Simulation summary

crystal & space group & system & functional & remark & result & experimental value \\
\hline
tetragonal tin monophosphide & - & - & PBEsol & - & density of states within about 0.2 eV of the Fermi level 0.247 states/eV per atom; mean Fermi velocity 13.65 10⁵ m/s; Drude plasma energy (mean over directions) 7.460 eV; Drude plasma energy (in the basal plane) 8.764 eV; Drude plasma energy (along c) 3.652 eV; resistivity times mean free path, ρλ (mean over directions) 12.13 10⁻¹⁶ Ω m² & - \\
titanium diboride (TiB$_2$) & P6/mmm & lattice fixed to that of ZrB$_2$ & BLYP & - & density of states within about 0.2 eV of the Fermi level 0.170 states/eV per atom; mean Fermi velocity 3.985 10⁵ m/s & - \\
AlCu & P2$_1$3 & - & LDA & doubtful & density of states within about 0.2 eV of the Fermi level 0.213 states/eV per atom & - \\
B2 AuZn & Pm$\bar{3}$m & at a pressure of 20 GPa & rev-vdW-DF2 & - & density of states within about 0.2 eV of the Fermi level 0.226 states/eV per atom; mean Fermi velocity 14.80 10⁵ m/s; Drude plasma energy (mean over directions) 9.817 eV; resistivity times mean free path, ρλ (mean over directions) 7.794 10⁻¹⁶ Ω m² & - \\
Ru$_2$Si$_2$Y & I4/mmm & - & PBEsol & - & density of states within about 0.2 eV of the Fermi level 0.507 states/eV per atom; Drude plasma energy (mean over directions) 4.706 eV; Drude plasma energy (in the basal plane) 4.195 eV; Drude plasma energy (along c) 5.590 eV; resistivity times mean free path, ρλ (mean over directions) 12.80 10⁻¹⁶ Ω m²; resistivity times mean free path, ρλ (in the basal plane) 15.73 10⁻¹⁶ Ω m² & - \\
AgCu$_2$Ni & P4/mmm & - & r²SCAN & - & density of states within about 0.2 eV of the Fermi level 0.479 states/eV per atom; mean Fermi velocity 5.021 10⁵ m/s; shear modulus (Hill average) 49.58 GPa; Young's modulus (Hill average) 134.5 GPa; elastic constant C11 195.5 GPa; elastic constant C12 128.8 GPa & - \\
AlInNSb & R3m & lattice fixed to that of InGaNSb & PBEsol & - & density of states within about 0.2 eV of the Fermi level 0.242 states/eV per atom; Drude plasma energy (mean over directions) 3.086 eV; Drude plasma energy (in the basal plane) 3.449 eV; Drude plasma energy (along c) 2.187 eV; resistivity times mean free path, ρλ (mean over directions) 33.16 10⁻¹⁶ Ω m²; resistivity times mean free path, ρλ (in the basal plane) 27.40 10⁻¹⁶ Ω m² & - \\
α-tungsten carbide & - & uniaxial [0001] strain of +2.4% & PBEsol & - & density of states within about 0.2 eV of the Fermi level 0.134 states/eV per atom; Drude plasma energy (mean over directions) 3.119 eV; Drude plasma energy (in the basal plane) 2.870 eV; Drude plasma energy (along c) 3.565 eV; resistivity times mean free path, ρλ (mean over directions) 28.45 10⁻¹⁶ Ω m²; resistivity times mean free path, ρλ (in the basal plane) 31.50 10⁻¹⁶ Ω m² & - \\
ordered Zr$_{0.5}$Hf$_{0.5}$C & P4/mmm & lattice fixed to that of ZrTaC$_2$ & LDA & - & density of states within about 0.2 eV of the Fermi level 0.136 states/eV per atom & - \\
C15 HfW$_2$ & - & - & PBEsol & - & density of states within about 0.2 eV of the Fermi level 0.436 states/eV per atom; Drude plasma energy (mean over directions) 4.736 eV; resistivity times mean free path, ρλ (mean over directions) 14.63 10⁻¹⁶ Ω m² & - \\
Pd$_2$Ta & Immm & - & r2SCAN+rVV10 & - & density of states within about 0.2 eV of the Fermi level 0.559 states/eV per atom; mean Fermi velocity 5.423 10⁵ m/s & - \\
GaHfPd$_2$ & Fm$\bar{3}$m & lattice fixed to that of HfPd$_2$Al & LDA & - & density of states within about 0.2 eV of the Fermi level 0.567 states/eV per atom; mean Fermi velocity 4.497 10⁵ m/s & - \\
Al$_3$Co & P4/mmm & - & WC & - & density of states within about 0.2 eV of the Fermi level 0.440 states/eV per atom; mean Fermi velocity 5.819 10⁵ m/s & - \\
Al$_2$Ta & P6/mmm & - & WC & - & density of states within about 0.2 eV of the Fermi level 0.633 states/eV per atom; mean Fermi velocity 4.094 10⁵ m/s & - \\
CsCl-type AuY & - & - & PBEsol & - & density of states within about 0.2 eV of the Fermi level 0.604 states/eV per atom; mean Fermi velocity 6.065 10⁵ m/s; shear modulus (Hill average) 34.27 GPa; Young's modulus (Hill average) 91.94 GPa; elastic constant C11 135.8 GPa; elastic constant C12 76.91 GPa & - \\
AlB2-type magnesium diboride & - & +1.6% [0001] uniaxial strain, lateral dimensions fixed & PBE & - & density of states within about 0.2 eV of the Fermi level 0.236 states/eV per atom; mean Fermi velocity 8.297 10⁵ m/s; Drude plasma energy (mean over directions) 6.956 eV; Drude plasma energy (in the basal plane) 7.192 eV; Drude plasma energy (along c) 6.460 eV; resistivity times mean free path, ρλ (mean over directions) 9.237 10⁻¹⁶ Ω m² & MgB2 (P6/mmm): plasma energy = 6.3 eV (roughly, along c, from the spectral weight below 1.7 eV, at room temperature, by ellipsometry and reflectivity, on a single crystal); unstrained MgB2 (P6/mmm): plasma energy = 6.3 eV (in the basal plane, 295 K, ellipsometry and reflectivity) \\
AlCNb$_2$ MAX phase & - & ε$_{biax}$ = -3% in the (10$\bar{1}$0) plane & PBE & - & density of states within about 0.2 eV of the Fermi level 0.390 states/eV per atom & - \\
hcp lanthanum & P6$_3$/mmc & ε$_{biax}$ = -2.25% in the (10$\bar{1}$0) plane & WC & - & density of states within about 0.2 eV of the Fermi level 1.801 states/eV per atom & - \\
hcp titanium & - & at a pressure of 12 GPa & PBEsol & - & density of states within about 0.2 eV of the Fermi level 0.984 states/eV per atom; Drude plasma energy (mean over directions) 4.233 eV; Drude plasma energy (in the basal plane) 4.165 eV; Drude plasma energy (along c) 4.367 eV; resistivity times mean free path, ρλ (mean over directions) 10.62 10⁻¹⁶ Ω m²; resistivity times mean free path, ρλ (in the basal plane) 11.84 10⁻¹⁶ Ω m² & Ti (P63/mmc) at ambient pressure: plasma energy = 2.52 eV (Drude fit by eye to infrared optical constants) \\
AgAl & P4/nmm & lattice fixed to that of TiAg & PBE & - & density of states within about 0.2 eV of the Fermi level 0.399 states/eV per atom; mean Fermi velocity 9.049 10⁵ m/s & - \\
NbWGe4 & P4/mmm & on the lattice of VWGe4 & PBE & - & density of states within about 0.2 eV of the Fermi level 0.294 states/eV per atom & - \\
ordered Ta$_{0.5}$Nb$_{0.5}$N & P$\bar{6}$m2 & - & LDA & doubtful & density of states within about 0.2 eV of the Fermi level 0.083 states/eV per atom & - \\
tetragonal lanthanum dicarbide & - & ε$_{biax}$ = -1.2% in the (001) plane & LDA & - & density of states within about 0.2 eV of the Fermi level 0.324 states/eV per atom; mean Fermi velocity 7.597 10⁵ m/s; energy relative to the unstrained cell 4.674 meV/atom; mean in-plane stress, positive in tension -3.233 GPa & - \\
AlB2-type niobium diboride & P6/mmm & - & LDA (VWN)+SOC & - & density of states within about 0.2 eV of the Fermi level 0.343 states/eV per atom; mean Fermi velocity 8.189 10⁵ m/s & - \\
molybdenum phosphide (MoP) & P$\bar{6}$m2 & - & PBE & - & density of states within about 0.2 eV of the Fermi level 0.384 states/eV per atom; mean Fermi velocity 6.271 10⁵ m/s; Drude plasma energy (mean over directions) 5.532 eV; Drude plasma energy (in the basal plane) 5.229 eV; Drude plasma energy (along c) 6.094 eV; resistivity times mean free path, ρλ (mean over directions) 11.10 10⁻¹⁶ Ω m² & - \\
Ba & Im-3m & - & r²SCAN & - & density of states within about 0.2 eV of the Fermi level 1.241 states/eV per atom; mean Fermi velocity 3.937 10⁵ m/s; Drude plasma energy (mean over directions) 2.887 eV; resistivity times mean free path, ρλ (mean over directions) 25.57 10⁻¹⁶ Ω m² & - \\
L12 In$_3$Sc & - & - & r²SCAN & - & density of states within about 0.2 eV of the Fermi level 0.465 states/eV per atom; mean Fermi velocity 6.138 10⁵ m/s; Drude plasma energy (mean over directions) 6.279 eV; resistivity times mean free path, ρλ (mean over directions) 10.75 10⁻¹⁶ Ω m² & - \\
cubic titanium carbide & - & - & PW91 & - & density of states within about 0.2 eV of the Fermi level 0.146 states/eV per atom & - \\
AuBe & Pm$\bar{3}$m & - & WC & - & density of states within about 0.2 eV of the Fermi level 0.233 states/eV per atom; mean Fermi velocity 13.19 10⁵ m/s & - \\
niobium (Nb) & - & at a pressure of 3 GPa & WC & - & density of states within about 0.2 eV of the Fermi level 1.474 states/eV per atom; mean Fermi velocity 5.765 10⁵ m/s; Drude plasma energy (mean over directions) 9.529 eV; resistivity times mean free path, ρλ (mean over directions) 3.799 10⁻¹⁶ Ω m² & Nb (Im-3m) at ambient pressure: plasma energy = 7.91 eV (from infrared Drude fit, optical), product of resistivity and mean free path = 3.7 10⁻¹⁶ Ω m² (the empirical constant of Goodman and Kuhn) \\
AlN$_2$Sb & R$\bar{3}$m & - & r2SCAN+rVV10 & - & density of states within about 0.2 eV of the Fermi level 0.139 states/eV per atom & - \\
Heusler AlNbRu$_2$ & - & - & AM05 & - & density of states within about 0.2 eV of the Fermi level 0.081 states/eV per atom & - \\